PBE run on TaNbCN (space group #186), +1.6% biaxial strain in the (0001) plane finished: DOS within ~0.2 eV of E_F = 0.302 states/eV per atom
PBE run on HfPbCSn (space group #156), on the lattice of GePbCSn finished: average nearest-neighbor distance = 2.442 Å, average first-shell bond length around the Hf site = 3.052 Å
PBE run on tantalum(IV) selenide, free-standing 2D crystal, +2% uniaxial strain in its plane, at right angles to a shortest lattice vector finished: DOS within ~0.2 eV of E_F = 0.804 states/eV per atom, strain energy per atom = 3.685 meV atom⁻¹, σ_2D (uniaxial, tensile positive) = 1.749 N/m
PBE run on LiRuZn₂ (space group #225), on the lattice of ScRuZn2 finished: computed electronic band gap = 0.00 eV
SCAN run on TiNbGe₄ (space group #22), at 20 GPa finished: DOS within ~0.2 eV of E_F = 0.255 states/eV per atom
MACE-MPA-0 (machine-learned potential) run on In3GaSb4 (space group R3m) finished: formation energy from the elements = -0.12 eV atom⁻¹
PBE run on Re6InGeC2 (space group P4/mmm) finished: computed electronic band gap = 0.00 eV
LDA (VWN) run on half-Heusler TaFeSb (space group F-43m) finished: directional harmonic mean hole mass ⟨1/m_h*⟩⁻¹ = 0.936 mₑ
PBE run on ZrSnS₄ (space group #74) finished: mass density = 3.825 g/cm3, average nearest-neighbor distance = 2.576 Å, unit-cell edge length a = 7.395 Å, cell parameter along the b axis = 7.423 Å, lattice constant c = 10.70 Å, Zr-site bond length averaged over the 6 nearest neighbours = 2.591 Å
PET-MAD-S 1.6 (machine-learned potential) run on ordered Sc₀.₅In₀.₅N (space group #156) finished: formation energy from the elements = -1.08 eV atom⁻¹
r2SCAN+rVV10 run on Ni₃Cu₃Sn₂ (space group #25) finished: DOS within ~0.2 eV of E_F = 0.492 states/eV per atom
LDA run on RuO2 (space group P42/mnm), -2.4% biaxial strain in the (001) plane finished: computed electronic band gap = 0.00 eV [expt.: unstrained RuO2 (rutile, P42/mnm): band gap 0 eV (metallic, no gap)]
PBE run on YInGa2O6 (space group R3), +3% biaxial strain in the (10-10) plane finished: lattice constant c = 14.67 Å, mass density = 5.869 g/cm3, average nearest-neighbor distance = 2.057 Å, d_min(Ga–first shell) = 1.984 Å, distance from Ga to its farthest first-shell neighbor = 2.245 Å, out-of-plane strain ε_⊥ for the (10-10) orientation = -2.527 %
PBEsol run on tantalum(IV) sulfide, free-standing 2D crystal, -2.4% biaxial strain in its plane finished: vacuum work function = 5.87 eV
r2SCAN run on HfSnO₄ (space group #123), at 4 GPa finished: computed smallest direct gap = 1.652 eV
MACE-MPA-0 (machine-learned potential) run on ordered Mg₀.₂₅Hg₀.₂₅Zn₀.₅S (space group #156) finished: mean atomic volume = 22.6 Å³ per atom
PBEsol run on TlLiI₂ (space group #123) finished: electron effective mass = 0.49 mₑ
PBEsol run on LaPt₂GeSi (space group #25), +1.5% biaxial strain in the (100) plane finished: DOS within ~0.2 eV of E_F = 0.547 states/eV per atom, strain energy per atom = 6.049 meV atom⁻¹, average in-plane stress (tensile positive) = 3.453 GPa
r2SCAN+D3(BJ) run on CsCl-type caesium auride, +2.4% uniaxial strain along [001] (remark: doubtful) finished: electron effective mass = 0.26 mₑ
r2SCAN run on TaGeSi (space group #43) finished: formation energy from the elements = -0.26 eV atom⁻¹
PBE0@PBE run on NaLaHf2O6 (space group P4/mmm), at 6 GPa finished: computed electronic band gap = 6.11 eV
PBE run on HfZr5N6 (space group Pmmm), +5.4% shear strain between [010] and [100] finished: computed electronic band gap = 0.00 eV
PBE run on Lu₂Si₃N₄O₃ (space group #113) finished: Debye temperature from elastic constants = 548.0 K
r2SCAN run on HfZr₅C₃N₃ (space group #8) finished: Zr-site bond length averaged over the 6 nearest neighbours = 2.321 Å
PBE+U run on CsMgVF₆ (space group #74) finished: unit-cell edge length a = 7.361 Å, cell parameter along the b axis = 7.566 Å, lattice constant c = 10.52 Å
Buckingham (force field) run on α-PbO2-type titania finished: mean atomic volume = 10.0 Å³ per atom [expt.: TiO2 (P42/mnm): volume 10.39 Å³/atom (diffraction)]
PBEsol run on VWN₂ (space group #44) finished: DOS within ~0.2 eV of E_F = 0.495 states/eV per atom, ⟨v_F⟩ = 4.105 10⁵ m/s
PBEsol+D3 run on Pb₂HgI₆ (space group #156) finished: computed electronic band gap = 1.22 eV
PBEsol run on corundum vanadium trioxide, at 15 GPa finished: mean atomic volume = 8.9 Å³ per atom [expt.: V2O3 (R-3c) at ambient pressure: volume 9.91 Å³/atom (diffraction)]
LDA run on graphite (carbon) (space group #194) finished: energy relative to the R-3m (form 1) phase = 2.40 meV atom⁻¹
SevenNet-l3i5 (machine-learned potential) run on LiAg₂Ge (space group #225) finished: mean atomic volume = 16.7 Å³ per atom [expt.: volume 15.82 Å³/atom (diffraction)]
LDA run on SnGe3SSe3 (space group Pm), +1.5% uniaxial strain along [001] finished: mean atomic volume = 22.2 Å³ per atom